compound, symmetry, case, lab value, theory, remark, calculated smallest direct gap [eV]
PbZnSe2, -, "sheet, under an in-plane biaxial strain of +3%", -, PBE0@PBE, -, 2.077
MgHgW2O8, P2, -, -, HSE06@PBE, -, 4.149
YScAlN3, Imm2, at 12 GPa, -, PBE, -, 0.955
Sn8S3Se3Te2, Pm, -1.5% [100] uniaxial strain, -, PBE, -, 0.476
ordered In0.4Al0.6As, C2, -1.5% (001) biaxial strain, -, PBE+D3, -, 1.244
h-BN, -, at 3 GPa, "BN (hexagonal layered, P63/mmc): smallest direct gap 6.36 eV (film, 300 K, photocurrent excitation spectroscopy)", PBE0, -, 5.272
K2SbNbO6, Pmm2, -3% biaxial strain in the (100) plane, -, PBE0@PBE, -, 4.358
Y2Al5BN8, P3m1, at 6 GPa, -, PBEsol, -, 2.384
GaAlAsSb, P3m1, -, -, PBE0, -, 1.322
Ge2Bi2Te5, Cm, -, -, GW (G0W0 from PBE), "doubtful: the k-points may have missed a band edge, or a crossing of bands", 0.454
GaB2N2P, P3m1, at 15 GPa, -, HSE06@PBE, -, 2.548
Si2SnGeO8, Cmm2, -, -, WC, -, 1.862
HfGeSi4N8, Pm, +0.75% [010] uniaxial strain, -, PBEsol, -, 2.905
wurtzite ZnTe, P63mc, started as wurtzite, "ZnTe (P63mc): band gap 2.3 eV (nanostructure, micro-photoluminescence of single nanowires at room temperature)", RPBE, -, 1.499
WMoSeTe3, P3m1, [11-20]–[1-100] shear strain: +1.5%, -, HSE06@PBE, -, 1.538
ordered Ca0.25Ba0.75O2, R-3, -, -, HSE06@PBE, -, 4.602